r²SCAN run on ordered Hg0.25Zn0.75S0.75Te0.25 (space group No. 8), uniaxial strain ε = -0.75% along [001] finished: mean atomic volume = 23.0 Å3/atom
PBE+U run on Cd4Fe6MoO16 (space group No. 5) finished: mean atomic volume = 16.9 Å3/atom
rev-vdW-DF2 run on ScGe2SbTe5 (space group No. 156), +1.2% (0001) biaxial strain finished: mean atomic volume = 29.6 Å3/atom
PBEsol run on ordered Sn0.5Si1.5GeC (space group No. 25), uniaxial strain ε = +0.75% along [010] finished: mean atomic volume = 16.3 Å3/atom
PBE+D3(BJ) run on ordered CdS0.5Se0.5 (space group No. 156), uniaxial strain ε = +3% along [0001] finished: mean atomic volume = 26.9 Å3/atom
PET-OMAD-S (machine-learned potential) run on ZnSnPAs (space group I212121) finished: mean atomic volume = 23.6 Å3/atom
PBE+D3(BJ) run on ordered In0.5Ga0.5S0.25Se0.75 (space group No. 156), under an applied pressure of 0.5 GPa finished: mean atomic volume = 25.6 Å3/atom
PBE run on TiTaGe4 (space group No. 22) finished: mean atomic volume = 16.3 Å3/atom
SevenNet-0 (machine-learned potential) run on RuNiGe4 (space group No. 166) finished: mean atomic volume = 16.7 Å3/atom
r²SCAN run on beta-tin (space group No. 141) finished: mean atomic volume = 27.6 Å3/atom [experimental value: volume = 27.06 Å³/atom (298 K, diffraction)]
rev-vdW-DF2 run on NiZnN2Cl2 (space group No. 38) finished: mean atomic volume = 15.2 Å3/atom
MACE-MPA-0 (machine-learned potential) run on Sr2HfRuO6 (space group No. 12), -2% (001) biaxial strain finished: mean atomic volume = 13.0 Å3/atom
LDA+U run on manganese phosphorus trisulfide (MnPS3) (space group No. 12) finished: mean atomic volume = 19.4 Å3/atom
rSCAN run on PbGe (space group No. 216) finished: mean atomic volume = 32.2 Å3/atom
PET-MAD-S 1.6 (machine-learned potential) run on NaSnN (space group No. 186), uniaxial strain ε = -1% along [0001] finished: mean atomic volume = 17.5 Å3/atom [experimental value: unstrained NaSnN (P63mc): volume = 17.44 Å³/atom (220 K, diffraction)]
r²SCAN run on Pb5C3Ge2 (space group No. 156), under an applied pressure of 4.5 GPa finished: mean atomic volume = 21.9 Å3/atom
rev-vdW-DF2 run on ordered WSe0.75Te1.25 (space group No. 156), +1.6% (0001) biaxial strain finished: mean atomic volume = 24.1 Å3/atom
MACE-MPA-0 (machine-learned potential) run on TaWN2 (space group No. 8), +0.8% (001) biaxial strain finished: mean atomic volume = 12.1 Å3/atom
LDA run on WPt3SSe7 (space group No. 156) finished: mean atomic volume = 19.8 Å3/atom
SCAN run on ZrGa3 (space group No. 139) finished: mean atomic volume = 17.0 Å3/atom [experimental value: volume = 17.21 Å³/atom (diffraction)]
PBE+D3(BJ) run on VSnS3Se (space group No. 156) finished: mean atomic volume = 20.5 Å3/atom
PBEsol run on ordered Ga0.5Al0.5N (space group No. 156) finished: mean atomic volume = 10.9 Å3/atom
PBE+D3 run on rock-salt cesium chloride (space group No. 225) finished: mean atomic volume = 45.6 Å3/atom [experimental value: volume = 43.24 Å³/atom (diffraction)]
EAM (force field) run on WAg (space group Pmma) finished: mean atomic volume = 17.4 Å3/atom
PBE run on Mo2Cr21B6 (space group No. 225) finished: mean atomic volume = 10.8 Å3/atom
PBEsol run on SnSi2 (space group P3m1) finished: mean atomic volume = 24.5 Å3/atom
PBEsol run on ordered Ge0.5Si2Sn0.5C2 (space group No. 44), -3% (001) biaxial strain finished: mean atomic volume = 12.5 Å3/atom
PBEsol run on Al2Ni (space group No. 164) finished: mean atomic volume = 13.5 Å3/atom
LDA run on NiAs-type titanium arsenide, +1.6% (0001) biaxial strain finished: mean atomic volume = 17.0 Å3/atom
PET-OMat-S (machine-learned potential) run on RhCuAl4 (space group No. 65) finished: mean atomic volume = 16.7 Å3/atom
BLYP run on Mo7CrN8 (space group No. 156) finished: mean atomic volume = 10.4 Å3/atom
GFN1-xTB (tight binding) run on ordered Si0.5Ge0.5 (space group No. 15) finished: mean atomic volume = 23.1 Å3/atom